Computed values

With r2SCAN+U, we obtain for MgNi2O3 in #71 a formation energy of -1.8 eV per atom.
Calculations on Hf2CN in #166 with Ziman's formula (on r2SCAN's electron-phonon coupling, with PBEsol's spin-orbit correction) yield a rise of the phonon-limited resistivity with temperature at 300 K in r2SCAN, with any correction for spin-orbit coupling of 0.457 % per K.
Calculations on K3Mo2O7Br in P63/mmc with HSE yield a computed band gap of 4.8 eV.
With r2SCAN+rVV10, we obtain for chalcopyrite zinc silicon diarsenide (temperature: 300) a lattice thermal conductivity along c at 300 K by the Boltzmann equation in r2SCAN of 21.22 W/(m K). Measurements on it find a thermal conductivity of 14 W/(m K) (300 K).
Calculations on Cu3ScO6 in #65 with r2SCAN+U yield a magnetic moment of 0.0 μB per atom.
With the Bethe-Salpeter equation (on r2SCAN's bands), we obtain for beta-germanium(IV) selenide in #14 a binding energy of the lowest singlet exciton by the Bethe-Salpeter equation of 0.230 eV, a height of the lowest singlet exciton above the lowest triplet of 126.9 meV and a separation of the lowest singlet from the first that isn't dark of 28 meV.
With r2SCAN+rVV10, we obtain for TlBiSe2 in P-3m1 a volume of 30 Å³ per atom.
Calculations on CrTiTaO6 in #102 with r²SCAN yield a computed band gap of 1.8 eV.
With r²SCAN, we obtain for SrPbLa2Ni2Ru2O12 in #1 a density of 7.40 g/cm³, an energy above competing phases of 6 meV/atom and a cohesive energy of 5.51 eV/atom.
Calculations on the (130) surface of Ba4LaO5 in I4 with r²SCAN yield a work function of 2.7 eV.
With GW (G0W0@r2SCAN), we obtain for InAlSb2 in #122 (start: r²SCAN) a computed band gap of 1.4 eV.
Calculations on Tl4Zr3Se8 in #166 with HSE yield a computed band gap of 0.1 eV.
Calculations on PdPtF6 in #148 with r²SCAN yield a depth of absorption at 30.4 nm by TDDFT of 11.2 nm, a depth of absorption at 58.4 nm by TDDFT of 10.4 nm, a reflectance at 30.4 nm by TDDFT of 1.51 % and a reflectance at 58.4 nm by TDDFT of 4.5 %.
Calculations on CsCuGeSe3 in #90 with HSE yield a magnetic moment of 0.0 μB per atom.
With r2SCAN+U, we obtain for Gd3BiTi4O14 in P21 (remark: the magnetic order is undecided) a magnetic moment of 0.3 μB per atom.
With r2SCAN, on the structure from HSE06, of the electrons alone, at long wavelengths, we obtain for CaZnTaN3 in Cc a refractive index in r2SCAN of 2.363 and a birefringence in r2SCAN of 0.081.